First-principles data

Calculations on the yttrium iridium gold carbide Y2IrAuC (space group P4/mmm) with PET-OMat-S (machine-learned potential) yield a volume of 19.4 A^3/atom. With HSE06, we obtain for TaMoSi3C5 (space group R3m) a volume of 11.6 A^3/atom. Calculations on the gold indium phosphide Au5InP (space group P4/mmm) with vdW-DF2 yield a volume of 21.9 A^3/atom. Calculations on TaFePtPd (space group I-4m2) (+2% biaxial strain in the (001) plane) with LDA yield a volume of 14.2 A^3/atom. Calculations on intermetallic BaAg3Sn (space group Fmm2) with PBEsol yield a volume of 25.1 A^3/atom. With r2SCAN, we obtain for the lithium oxide LiO (space group P4_2/mnm) (biaxially strained by -3% in the (001) plane) a volume of 9.2 A^3/atom. Experimentally, unstrained LiO (P63/mmc) has a volume of 8.47 Å³/atom (diffraction). Calculations on ReB2-type RuB2 (+2% strain applied along the [0001] axis) with r2SCAN-L yield a volume of 9.0 A^3/atom. As measured, unstrained RuB2 (Pmmn) has a volume of 8.97 Å³/atom (diffraction). With GFN1-xTB (tight binding), we obtain for ordered In0.8Al0.2P0.8Sb0.2 (space group Imm2) a volume of 26.4 A^3/atom. Calculations on the zinc titanium nitride ZnTiN2 (space group I-42d) (biaxially strained by +4.5% in the (001) plane) with PBEsol yield a volume of 12.1 A^3/atom. Calculations on the zinc tin fluoride ZnSnF6 (space group R-3) (biaxially strained by -1.5% in the (0001) plane) with PET-OMat-S (machine-learned potential) yield a volume of 14.3 A^3/atom. In experiments on unstrained ZnSnF6 (R-3), the volume is 13.55 Å³/atom (diffraction). With SevenNet-l3i5 (machine-learned potential), we obtain for the potassium cadmium tin sulfide K2CdSnS4 (space group C2) (+0.8% strain applied along the [010] axis) a volume of 30.0 A^3/atom. Calculations on ordered Ba0.5Ca0.5Te (space group P6_3/mmc) with PBEsol yield a volume of 36.1 A^3/atom.